Computed values

When Pb₄GeSn₃ [P2] (-1% [001] uniaxial strain) is calculated with r2SCAN, the unit cell dimension a is 6.650 angstrom, the lattice parameter b is 6.680 angstrom, the unit-cell parameter c is 6.617 angstrom, the theoretical density is 7.105 g/cm³, the average nearest-neighbor distance is 2.804 angstrom and the min. Pb–1NN distance is 2.787 angstrom.

When CdSn₂GeO₄ [Cm] is calculated with GW (G0W0 from PBE), the computed minimum vertical band gap is 2.077 eV.

When cubic barium chloride [Fm3̄m] is calculated with r2SCAN, the computed minimum vertical band gap is 6.095 eV.

As measured, InP (F-43m) has a highest zone-centre phonon of 304 cm⁻¹ (at room temperature, by Raman scattering, on a single crystal). We ran GFN1-xTB (tight binding) on wurtzite indium phosphide (+1.5% [0001] uniaxial strain) (remark: without LO-TO splitting) and found that its highest-frequency Γ mode without LO–TO splitting is 333 cm⁻¹.

When Zr₂HfCN₂ [P3m1] is calculated with PET-OMAD-S (machine-learned potential), the single-crystal elastic constant C44 is 176.5 GPa.

When LaRuSi [P4/nmm] is calculated with PBEsol, the density of states within about 0.2 eV of the Fermi energy is 0.723 states/eV per atom.

We ran LDA (VWN)+U on AuCrO2 [C2/m] and found that its net magnetic moment μ is 0.0 μ_B/atom.

We ran GW (G0W0 from PBE) on Sc₂CS [P3m1] and found that its computed VBM–CBM gap is 2.1 eV.

When Ga2Al2SbAs3 [Fmm2] (at 1 GPa) is calculated with PBEsol, the longest Al bond length in the first coordination shell is 2.615 angstrom and the change in cell volume is -1.458 %.

We ran PET-OMat-S (machine-learned potential) on ZrMoN₂ [P3̄m1] and found that its single-crystal elastic constant C44 is 183.0 GPa.

When InScAl₂O₆ [P2₁/c] (-1% equibiaxial strain in (001)) is calculated with PBE, the min. optical phonon freq. at Γ (imag. as negative) is -97.25 cm⁻¹.

We ran r2SCAN on Ga₃SbN₄ [Cm] (keeping the Ga₃AlN₄ lattice) and found that its effective mass of electrons is 0.46 m_0.

When Zr₅SiN₈ [F4̄3m] is calculated with HSE06@PBE, the computed VBM–CBM gap is 1.9 eV.

We ran PBE on Sr₂ZrTiO₆ [Fm3̄m] (-2% [001] uniaxial strain) and found that its energy difference ΔE with respect to the unstrained lattice is 5.053 meV per atom and its tension-positive uniaxial stress is -6.099 GPa.

We ran PBEsol on Ge₂ZrSnO₆ [Fm3̄m] and found that its enthalpy of formation is -1.6 eV per atom.

When a two-dimensional (2D) nanosheet of In₂SeS is calculated with PBE, the unit cell dimension a is 3.988 angstrom, the average nearest-neighbor distance is 2.611 angstrom and the thickness between the outermost atoms is 5.274 angstrom.